Calculated properties

formula & symmetry & method & compression modulus [GPa] & expt. \\
\hline
YNbV$_{5}$Sn$_{6}$ & Cmm2 & PET-OMAD-S (machine-learned potential) & 123 & - \\
TaNb2Ge6 & C222 & PET-MAD-S 1.6 (machine-learned potential) & 139 & - \\
zinc-blende aluminum nitride & - & optB88-vdW & 192 & AlN (wurtzite, P63mc): bulk modulus 207.9 GPa \\
WGeSi & I4mm & DFT (PBE) & 196 & - \\